At the DFT-HSE06 level, monoclinic K3SnS3 in C2/m, No. 12 shows a calculated minimum direct energy gap of 3.19 eV.
According to r²SCAN+rVV10, orthorhombic Na2RuONCl5 in Pmn2_1, No. 31 has a calculated minimum direct energy gap of 2.26 eV.
According to DFT-HSE06, monoclinic LiBeB4N5 in C2/c, No. 15 has a calculated minimum direct energy gap of 5.23 eV.
At the DFT-HSE06 level, As2Te2S in R-3m shows a calculated minimum direct energy gap of 1.11 eV.
According to DFT-HSE06, hexagonal W2MoSe6 in P-62m, No. 189 has a calculated minimum direct energy gap of 1.84 eV.
According to DFT-HSE06, rhombohedral Li6CaMg2O6 in R-3, No. 148 has a calculated minimum direct energy gap of 6.55 eV.
At the DFT-HSE06 level, monoclinic Ga2OSe2 in Cm, No. 8 shows a calculated minimum direct energy gap of 3.01 eV.
At the DFT-HSE06 level, trigonal CsCu3S2 in P-3m1, No. 164 shows a calculated minimum direct energy gap of 2.88 eV.
At the DFT-HSE06 level, RbHgScSe3 in C2/m shows a calculated minimum direct energy gap of 2.36 eV.
At the r²SCAN+rVV10 level, Zn2(NH2)F3 in C2 shows a calculated minimum direct energy gap of 3.42 eV.
At the DFT-HSE06 level, rhombohedral Cs2Na2BaSb2 in R-3m, No. 166 shows a calculated minimum direct energy gap of 1.53 eV.
According to r²SCAN+rVV10, orthorhombic GaTeBr in Pnnm, No. 58 has a calculated minimum direct energy gap of 2.46 eV.
At the DFT-HSE06 level, tetragonal Cd3ZnTe4 in I-42m, No. 121 shows a calculated minimum direct energy gap of 1.71 eV.
According to DFT-HSE06, cubic LiSr2TcH6 in Fm-3m, No. 225 has a calculated minimum direct energy gap of 3.02 eV.
At the DFT-HSE06 level, trigonal GaSiS in P-3m1, No. 164 shows a calculated minimum direct energy gap of 1.74 eV and a volumetric mass density of 3.11 g/cm³.
At the DFT-HSE06 level, orthorhombic Ca3GeSe4 in Pmn2_1, No. 31 shows a calculated minimum direct energy gap of 1.53 eV.
At the DFT-HSE06 level, trigonal B3P4N3Se2 in P3, No. 143 shows a calculated minimum direct energy gap of 3.15 eV.
At the DFT-HSE06 level, trigonal Pr6O7Se2 in P31m, No. 157 (remark: 4f levels left out) shows a calculated minimum direct energy gap of 4.15 eV.
At the DFT-HSE06 level, orthorhombic CsZnCl3 in Amm2, No. 38 shows a calculated minimum direct energy gap of 5.18 eV.
At the DFT-HSE06 level, chalcopyrite ZnGeSb2 in I-42d shows a calculated minimum direct energy gap of 0.60 eV.
According to DFT-HSE06, monoclinic BiI3 (bismuth iodide) in C2/m, No. 12 has a calculated minimum direct energy gap of 2.59 eV. Experiment gives BiI3 (R-3) a smallest direct gap of 1.96 eV (single crystal, spectroscopic ellipsometry).
At the r²SCAN+rVV10 level, tetragonal Pt2OCl2 in I4_1/amd, No. 141 shows a calculated minimum direct energy gap of 1.76 eV.
According to DFT-HSE06, rhombohedral RbTlBaCr2O8 in R3m, No. 160 has a calculated minimum direct energy gap of 3.97 eV.
According to DFT-HSE06, hexagonal LiIO3 (lithium iodate) in P6_3, No. 173 has a calculated minimum direct energy gap of 5.33 eV.